First-principles data

Experimentally, WS2 (R3m) has an electronic permittivity of 19 (3R, in the basal plane, 298 K, derived from reflectance at 0.83 um). Experimentally, WS2 (P63/mmc) has a refractive index of 3.75 (at 1550 nm, in the basal plane, spectroscopic ellipsometry) and a size of the birefringence of 1.31 (roughly, optically negative, for light of 1,550 nm, by spectroscopic ellipsometry, on exfoliated multilayer flakes). Calculations on 3R-WS2 (R3m) with r2SCAN and r2SCAN+rVV10 yield a high-frequency dielectric constant ε$_∞$ of 10.7, an ε$_{ionic}$ of 0.02, an optical index n of 3.27, a Δn of 1.307, a sub-gap reflectivity R of 0.283 and an electronic polarizability of 9.91 Å³ per formula unit.